formula & space group & case & functional & result & experimental value \\
\hline
Li16N8Nb2O & R-3 & S dopant on a N site (site 1 of 2), sublattice concentration 1/8 & GGA-PBE & net magnetic moment of the simulation cell (spin only) 1 μB; largest atomic spin magnetic moment 0.273 μB & - \\
Ag3NbS3Te & R3m & - & GGA-PBEsol & v_t (polycrystal) 1.694 km s⁻¹; Θ_D (elastic) 187.7 K & - \\
FeNi3 & I4/mmm & - & PET-OMat-S (machine-learned potential) & average volume per atom 11.0 Å³ per atom & FeNi3 (Pm-3m): volume 11.14 Å³/atom (diffraction) \\
Fe3Co2Ni3 & Pm & - & PET-OMat-S (machine-learned potential) & formation energy 0.00 eV per atom & - \\